DFT results

1. K$_{2}$PdC$_{2}$ in P$\bar{3}$m1, uniaxially strained by +1.2% along [0001]: vdW-DF-cx calculated band gap 1.59 eV; vs experiment: K2PdC2 (P-3m1): optical gap = 2.55 eV (at the absorption edge's inflection point, at an unstated temperature, by diffuse reflectance, on a powder)
2. Na$_{2}$PtC$_{2}$ in P$\bar{3}$m1: r2SCAN meta-GGA (remark: doubtful) m$_{h}$* (harmonic average over directions) 0.517 m_e
3. Zn$_{4}$SSe$_{2}$Te in Cm: PET-OMAD-S (machine-learned potential) bulk modulus B 61 GPa
4. SrBaZr$_{2}$O$_{6}$ in P4/mmm: DFT (PBE) cell length a 5.949 Å, c lattice constant 4.204 Å, density 5.619 g/cm³, mean NN distance 2.275 Å
5. zinc silicon nitride in P3m1: GW (G0W0 from PBE) calculated band gap 1.78 eV
6. Ba2Zr2Ti3O12 in R-3, +3% uniaxial strain along [11-20]: rigid-ion Morse (force field) strain energy per atom 3.742 meV/atom, σ$_{uniaxial}$ (tensile > 0) 1.750 GPa
7. NiAs-type manganese monoselenide in P6$_{3}$/mmc: PET-OMat-S (machine-learned potential) (remark: without LO-TO splitting) highest Γ-point phonon frequency 185 cm^-1
8. InNbS$_{4}$ in R$\bar{3}$m, 20 GPa: DFT (PBEsol) (remark: doubtful) electronic DOS in a window of about ±0.2 eV centered on the Fermi energy 0.340 states/eV per atom
9. BaLaFeTiO$_{6}$ in F$\bar{4}$3m: SCAN (remark: doubtful: the run may have ended in a false, metastable or unconverged electronic or spin state) calculated band gap 0.00 eV
10. NaLuZr2O6 in Fm-3m: DFT (PBE) formation energy -2.84 eV atom⁻¹
11. K4Br3Cl in Im-3m: DFT (PBEsol) cell volume per atom 29.4 Å3/atom
12. VTaO$_{4}$ in Cmc2$_{1}$: PBE+U (remark: doubtful) m$_{h}$* (harmonic average over directions) 4.463 m_e
13. A-type yttrium sesquioxide, (10$\bar{1}$0) biaxial strain, ε = -2%: DFT-LDA strain energy per atom 5.450 meV/atom, mean biaxial stress (tension positive) -3.398 GPa
14. ScSbSeTe2 in Cm: DFT-LDA m$_{h}$* (harmonic average over directions) 0.543 m_e
15. Hf$_{2}$CuAl$_{3}$ in Cm: DFT (PBEsol) minimum first-shell distance around Al 2.427 Å, longest Al–neighbour distance in the first coordination sphere 2.993 Å
16. ScTaCl8 in P2: PBE+D3(BJ) cell volume per atom 26.4 Å3/atom
17. Sr$_{2}$HfTiO$_{6}$ in I4/m, (001) biaxial strain, ε = +3%: DFT (PBEsol) lattice strain perpendicular to the (001) planes -1.618 %
18. Y3AlN4 in P3m1, on the lattice of In3AlN4: PET-OMAD-S (machine-learned potential) elastic modulus C$_{44}$ 16.10 GPa, Poisson's ratio (Voigt–Reuss–Hill average) 0.442, aggregate compressional wave velocity V$_{P}$ 6.543 km/s, shear sound speed (polycrystalline) 2.110 km/s, Debye temperature from elastic constants 295.1 K
19. MoCoSi in P$\bar{6}$2m, uniaxially strained by +0.75% along [11$\bar{2}$0]: DFT (PBE) electronic DOS in a window of about ±0.2 eV centered on the Fermi energy 1.104 states/eV per atom, strain energy per atom 0.570 meV/atom, σ$_{uniaxial}$ (tensile > 0) 1.995 GPa
20. bismuth sesquioxide in P$\bar{3}$m1: DFT (PBE) (remark: without LO-TO splitting) highest Γ-point phonon frequency 405 cm^-1
21. InGaSeTe in Fmmm, (001) biaxial strain, ε = +1.5%: DFT (PBE) strain energy per atom 1.806 meV/atom, mean biaxial stress (tension positive) 0.733 GPa
22. Co$_{2}$AuIn$_{2}$ in P3m1: PET-OMat-S (machine-learned potential) cell volume per atom 17.3 Å3/atom
23. manganese silicon nitride in Pna2$_{1}$, spin polarisation off: vdW-DF-cx (remark: doubtful: it includes the strain energy of another functional's geometry) energy difference ΔE with respect to the ferromagnetically initialised state 811.3 meV per Mn atom
24. BaMg$_{2}$PAs in P4mm: PET-OMAD-S (machine-learned potential) (remark: without LO-TO splitting) highest Γ-point phonon frequency 369 cm^-1
25. CdZnS$_{2}$ in P3m1: HSE06@PBE calculated smallest direct gap 2.322 eV
26. InGaTe$_{2}$, isolated sheet: DFT-LDA (remark: doubtful) EA 4.12 eV
27. HfSiC$_{2}$ in R3m: DFT-LDA (remark: doubtful) m$_{h}$* (harmonic average over directions) 1.098 m_e
28. cubic SrTiO3 in Pm-3m: DFT (PBEsol) cell length a 3.891 Å, density 5.172 g/cm³, mean NN distance 2.107 Å, minimum first-shell distance around O 1.946 Å, longest O–neighbour distance in the first coordination sphere 1.946 Å; vs experiment: a = 3.9 Å (cubic), density = 5.13 g/cm³ (specific gravity)
29. B1 lanthanum monoantimonide, 2 GPa: DFT (PBE) electronic DOS in a window of about ±0.2 eV centered on the Fermi energy 0.146 states/eV per atom, free-carrier plasma energy averaged over all directions 1.619 eV, direction-averaged ρλ 98.40 10⁻¹⁶ Ω m²
30. SnBi$_{2}$Se$_{4}$ in Cccm: DFT-LDA (remark: doubtful: it includes the strain energy of another functional's geometry) ΔE relative to the I$\bar{4}$m2 configuration -9.036 meV/atom
31. SrPbTi$_{2}$O$_{6}$ in Amm2, (001) biaxial strain, ε = -2%: DFT (PBE) (remark: doubtful) CBM effective mass 0.82 m_e
32. In5GaSe5S in P3m1, -1.5% uniaxial strain along [1-100]: PBE+D3(BJ) cell length a 3.933 Å, c lattice constant 24.67 Å, density 5.328 g/cm³, mean NN distance 2.604 Å, minimum first-shell distance around Se 2.523 Å, longest Se–neighbour distance in the first coordination sphere 2.646 Å